Fe2P-type BaCl2 | PBE+D4 | calculated bandgap 4.70 eV
La2GeBr2 in R-3m, sheet, 2 layers | PBE0@PBE | calculated bandgap 1.37 eV
MgAl4 in C2/m | AM05 | calculated bandgap 0.00 eV
HgSiN2 in P3m1, No. 156 | DFT-r2SCAN | calculated bandgap 0.00 eV
Cd2SSe in R3m, No. 160 | PBE0@PBE | calculated bandgap 2.30 eV
Sb3AsTa4O16 in P2, No. 3 | DFT-HSE06 (remark: doubtful: the step to a band edge, which was taken from another method's bands, may not hold here) | calculated bandgap 4.19 eV
Zn2SSe in R3m, No. 160, (11-20) surface, d_slab = 7.8 Å | DFT-PBEsol | calculated bandgap 2.17 eV
TiCoSi in Pnma, (001) surface, 13.8 Å film | DFT-PBE | calculated bandgap 0.00 eV
beta-Ge3N4 in P63/m, No. 176, (0001) surface, d_slab = 7.7 Å | PBE0@PBE | calculated bandgap 2.87 eV
LiI in Fm-3m, No. 225, (110) surface, d_slab = 8.5 Å | HSE06@PBE | calculated bandgap 4.67 eV [observed: bulk LiI (rock salt, Fm-3m): band gap 6.1 eV (mostly low-temperature values)]
PtPd3Ni2Si3 in Amm2, (010) surface, 21.2 Å film | DFT-PBE | calculated bandgap 0.00 eV
BeLiAs in P4/nmm, No. 129, (100) surface, d_slab = 11.3 Å | HSE06@PBE | calculated bandgap 1.84 eV
zincblende HgTe, (110) surface, d_slab = 9.4 Å | DFT-HSE06 | calculated bandgap 1.24 eV [observed: bulk HgTe (zincblende, F-43m): band gap 0.0 eV (298 K, zero-gap, direct)]
SnAg3 in R-3m, No. 166 | optB86b-vdW | calculated bandgap 0.00 eV [observed: SnAg3 (Pmmn): band gap 0 eV (a metal, no gap)]
ZrHf2Se6, freestanding sheet | HSE03 | calculated bandgap 0.93 eV
Sb2Te3 in Immm, No. 71, (010) surface, d_slab = 9.4 Å | DFT (LDA) | calculated bandgap 0.00 eV [observed: bulk Sb2Te3 (R-3m): band gap 0.3 eV (300 K)]
Cd2ZnSeTe2 in Imm2, (010) surface, 10.9 Å film | DFT-r2SCAN | calculated bandgap 1.49 eV
NbTaSe8 in P422, No. 89, (100) surface, d_slab = 5.9 Å | DFT-r2SCAN | calculated bandgap 0.00 eV
Li2NaRbO2 in Pmn21, No. 31 | DFT-r2SCAN | calculated bandgap 2.09 eV
cubic perovskite CdCsBr3 | HSE06@PBE | calculated bandgap 1.75 eV [observed: CdCsBr3 (P63/mmc): optical gap 4.1 eV (experimental value quoted from earlier work)]
TiWO4 in Imm2, No. 44, (100) surface, d_slab = 6.0 Å | DFT-PBEsol (remark: doubtful: the gap is so narrow that the bands may be crossed or inverted) | calculated bandgap 0.08 eV
InGaPSb in R3m, (11-20) surface, 8.4 Å film | DFT-PBEsol | calculated bandgap 0.83 eV
3C-SiC in F-43m, No. 216, (110) surface, film thickness: 9.2 Å, termination: H | HSE06@PBE | calculated bandgap 2.98 eV [observed: bulk SiC (3C, F-43m): band gap 2.2 eV (bulk)]
AlGaInScSe6 in R3, No. 146 | HSEsol | calculated bandgap 1.54 eV